Calculations on Ba3TiO5 (I4/mcm) with SevenNet-0 (machine-learned potential) yield a lowest optical phonon at the zone centre (negative if imaginary) of -75.56 cm⁻¹.
With r2SCAN, we obtain for a nanosheet of cadmium fluoride (CdF₂) a lowest optical phonon at the zone centre (negative if imaginary) of 258.1 cm⁻¹.
Calculations on ordered In₀.₂₅Al₀.₇₅ (P6̄m2) (fixed CdAl₃ cell) with WC yield a lowest optical phonon at the zone centre (negative if imaginary) of 46.22 cm⁻¹.
Calculations on NbV (Cmmm) (-2.4% biaxial strain in the (010) plane) with PBE yield a lowest optical phonon at the zone centre (negative if imaginary) of 134.1 cm⁻¹.
Calculations on GeZrO₄ (P4̄m2) with r2SCAN yield a lowest optical phonon at the zone centre (negative if imaginary) of -58.61 cm⁻¹.
Calculations on TiSnS₄ (P3̄m1) (+2.4% equibiaxial strain in (0001), other strain components zero) with LDA yield a lowest optical phonon at the zone centre (negative if imaginary) of -66.45 cm⁻¹.
With rigid-ion Morse (force field), we obtain for BaAl₂SnO₆ (P4/mmm) a lowest optical phonon at the zone centre (negative if imaginary) of -140.9 cm⁻¹.
Calculations on Li2HfN2 (P-3m1) with PBE yield a lowest optical phonon at the zone centre (negative if imaginary) of 188.9 cm⁻¹, a mean electronic relative permittivity of 7.079 and a long-wavelength refractive index (mean over directions) of 2.661.
Calculations on GaAl6NAs6 (Imm2) with GFN1-xTB (tight binding) yield a lowest optical phonon at the zone centre (negative if imaginary) of 36.81 cm⁻¹.
With PET-OMat-S (machine-learned potential), we obtain for Ti₇Nb₂ (P6̄m2) a lowest optical phonon at the zone centre (negative if imaginary) of -88.95 cm⁻¹.
Calculations on TaSiC2 (P3m1) with MACE-MPA-0 (machine-learned potential) yield a lowest optical phonon at the zone centre (negative if imaginary) of 39.67 cm⁻¹.
With PET-OMat-S (machine-learned potential), we obtain for B₂PN (P4̄m2) (-2.4% equibiaxial strain in (001)) a lowest optical phonon at the zone centre (negative if imaginary) of 391.2 cm⁻¹.
With revPBE+D3(BJ), we obtain for beryllium selenide (BeSe) (P4₂/mnm) a lowest optical phonon at the zone centre (negative if imaginary) of 12.37 cm⁻¹, a mean electronic relative permittivity of 5.805, a long-wavelength refractive index (mean over directions) of 2.409 and a birefringence (extraordinary less ordinary index) of -0.026. Experiment gives BeSe (F-43m) an electronic permittivity of 6.1.
With MACE-MPA-0 (machine-learned potential), we obtain for PbSrTi2O6 (Amm2) a lowest optical phonon at the zone centre (negative if imaginary) of 20.49 cm⁻¹.
With PBEsol, we obtain for ordered Sn₀.₂₅Si₀.₇₅ (Fmm2) (+3% uniaxial deformation along [001]) a lowest optical phonon at the zone centre (negative if imaginary) of 91.01 cm⁻¹.
With PET-MAD-S 1.6 (machine-learned potential), we obtain for HfTiNb2N4 (P2/m) a lowest optical phonon at the zone centre (negative if imaginary) of -234.2 cm⁻¹.